Task: estimate the HISS+SOC result for Nb5MoSn2 in P-4m2.
Answer: calculated bandgap 0.00 eV

When unstrained NaSn0.5Mn0.5S2 (alloy, trigonal, R-3m) is measured, the band gap is 0.7 eV.
Q: What does DFT-LDA give for tetragonal sodium manganese tin sulfide Na2MnSnS4 in No. 82 (+3% biaxial strain in the (001) plane)?
A: The calculated bandgap is 1.20 eV.

Task: estimate the HSE06 hybrid DFT result for RhZnSn in F-43m (on the lattice of AgZnSn).
Answer: calculated bandgap 0.00 eV

Task: estimate the r2SCAN meta-GGA result for orthorhombic TaVGa intermetallic in No. 74 (+1% biaxial strain in the (100) plane).
Answer: calculated bandgap 0.00 eV

Q: What does HSE06@PBE give for LiBeAs in P4/nmm (-1.5% biaxial strain in the (100) plane)?
A: The calculated bandgap is 1.52 eV.

Q: What does HSE06 hybrid DFT give for tetragonal ordered Sn0.5Ge0.5P in No. 122?
A: The calculated bandgap is 0.00 eV.

Q: What does PBEsol+DMFT give for cubic ScRuCoIn intermetallic in No. 216?
A: The calculated bandgap is 0.00 eV.

Task: estimate the HSE06+D3 result for monoclinic TeBr3 in No. 8.
Answer: calculated bandgap 2.93 eV

In experiments on unstrained BaTiO3 (P4mm), the band gap is 3.2 eV.
Q: What does DFT (PBEsol) give for tetragonal BaTiO3 in No. 99 (-0.8% biaxial strain in the (110) plane)?
A: The calculated bandgap is 1.86 eV.

Q: What does HSE06 hybrid DFT give for cubic IrAsTe in No. 198 (on the lattice of IrSbTe)?
A: The calculated bandgap is 1.44 eV.

Measurements on GeSe2 (amorphous) find an optical gap of 2.2 eV (optical absorption).
Q: What does DFT (PBEsol) give for GeSe2 in P3121?
A: The calculated bandgap is 0.91 eV.

Task: estimate the TM result for tetragonal Mg3Hf2Ru intermetallic in No. 123.
Answer: calculated bandgap 0.00 eV

Experiment gives Sr2CuInO3Se (P4/nmm) a band gap of 1.88 eV (powder, diffuse reflectance).
Task: estimate the evGW0@r2SCAN result for tetragonal Sr2CuInO3Se in No. 129.
Answer: calculated bandgap 1.51 eV

Task: estimate the HSE12s+SOC result for 9R-BaRuO3 (+1.6% uniaxial strain along [0001], other dimensions held) (remark: doubtful).
Answer: calculated bandgap 0.22 eV

Task: estimate the HSE06 hybrid DFT result for tetragonal ordered Ga0.2Al0.8N in No. 87 (at 4 GPa).
Answer: calculated bandgap 4.95 eV

Task: estimate the B3PW91 result for CsTlTiF6 in P312 (on the lattice of CsTlZrF6).
Answer: calculated bandgap 5.98 eV

Q: What does HSE06 hybrid DFT give for orthorhombic InGa2Sb2As in No. 44?
A: The calculated bandgap is 0.62 eV.

When unstrained CdSiP2 (I-42d) is measured, the band gap is 2.2 eV.
Q: What does r2SCAN0 give for CdSiP2 in I-42d (+2% biaxial strain in the (100) plane, other dimensions held)?
A: The calculated bandgap is 2.92 eV.

Q: What does SCAN+rVV10 give for rhombohedral cesium sodium lanthanum iodide CsNa2LaI6 in No. 146?
A: The calculated bandgap is 3.58 eV.

Task: estimate the DD-PBE0+SOC result for tetragonal CuH4WNS4 in No. 82.
Answer: calculated bandgap 2.69 eV

Q: What does DFT (PBEsol) give for β-HfMo2O8 in No. 15 (+3% uniaxial strain along [100], other dimensions held)?
A: The calculated bandgap is 2.90 eV.

Task: estimate the DD-PBE0+SOC result for Rb2LiAlF6 in P-3m1 (-3% biaxial strain in the (11-20) plane, other dimensions held).
Answer: calculated bandgap 13.38 eV

Q: What does PBE0+SOC give for monoclinic barium silver gold oxide Ba2AgAuO4 in No. 12 (+2.25% shear strain between [100] and [001])?
A: The calculated bandgap is 2.80 eV.

Q: What does TM give for tetragonal TiV2CN2 in No. 107?
A: The calculated bandgap is 0.00 eV.